Computed values

1. cubic cesium strontium chloride (Pm-3m, no. 221): r2SCAN meta-GGA E_f -2.60 eV atom⁻¹
2. MoP (P-6m2), -0.75% uniaxial strain along [1-100]: DFT (PBEsol) V/N 14.1 Å3/atom [experiment: unstrained MoP (P-6m2): volume 14.35 Å³/atom (diffraction)]
3. B1 magnesium oxide, pressure: 1.5 GPa: GW (G₀W₀@PBE) theoretical smallest valence-to-conduction band gap at the same k-point 7.274 eV [experiment: MgO (Fm-3m) at ambient pressure: band gap 7.8 eV]
4. cubic barium stannate, pressure: 10 GPa: DFT (PBE) compression modulus 185 GPa [experiment: BaSnO3 (cubic perovskite, Pm-3m): bulk modulus 178 GPa (powder, high-pressure x-ray diffraction)]
5. Ga3P2As (P3m1): PET-OMAD-S (machine-learned potential) V/N 20.9 Å3/atom
6. sulvanite copper niobium sulfide (P-43m, no. 215): HSE06 hybrid DFT theoretical smallest valence-to-conduction band gap at the same k-point 3.192 eV
7. B2 CuPd: r2SCAN meta-GGA total EPC strength λ 0.097, mean free path le of conduction electrons at 300 K 34.82 nm
8. zinc aluminate spinel: DFT (PBEsol) V/N 9.5 Å3/atom [experiment: volume 9.44 Å³/atom (diffraction)]
9. CsCl-type AgLi (Pm-3m, no. 221): MS2 V/N 15.3 Å3/atom [experiment: volume 15.90 Å³/atom (diffraction)]
10. tetragonal HfTa3C4 (P4/mmm, no. 123): LDA+SOC (remark: doubtful: it includes the strain energy of another functional's geometry) E_f -0.74 eV atom⁻¹
11. CuCd (P4/mmm): DFT (PBEsol) compression modulus 109 GPa
12. zinc-blende ZnSe (F-43m, no. 216), ε_biax = +2% in the (110) plane: GW (G₀W₀@PBE) theoretical band gap 2.11 eV [experiment: unstrained ZnSe (F-43m): band gap 2.8 eV (bulk)]
13. tetragonal iridium oxide (P42/mnm, no. 136), pressure: 3 GPa: DFT (PBEsol) unit-cell parameter a 4.466 angstrom, lattice parameter c 3.159 angstrom, mass per unit volume 11.82 g/cm^3, average distance from each atom to its closest neighbor 1.952 angstrom, minimum distance from O to its nearest neighbors 1.952 angstrom, maximum first-shell O–neighbour separation r_max 1.988 angstrom [experiment: IrO2 (C4 (rutile) type, P42/mnm) at ambient pressure: a = 4.5, c = 3.15 Å; IrO2 (P42/mnm) at ambient pressure: density 11.7 g/cm³]
14. 3R-calcium disilicide: PET-OMAD-S (machine-learned potential) V/N 21.9 Å3/atom [experiment: CaSi2 (P-3m1): volume 22.25 Å³/atom (diffraction)]
15. rock-salt scandium monosulfide (Fm-3m, no. 225), pressure: 2 GPa: DFT (PBEsol) unit-cell parameter a 5.117 angstrom, mass per unit volume 3.819 g/cm^3, average distance from each atom to its closest neighbor 2.558 angstrom, minimum distance from S to its nearest neighbors 2.558 angstrom, maximum first-shell S–neighbour separation r_max 2.558 angstrom, volumetric strain -1.722 % [experiment: ScS (Fm-3m) at ambient pressure: a = 5.166 Å (diffraction), density 3.66 g/cm³ (x-ray)]
16. tetragonal GaBP2 (P-4m2, no. 115): PBEsol0 theoretical smallest valence-to-conduction band gap at the same k-point 2.089 eV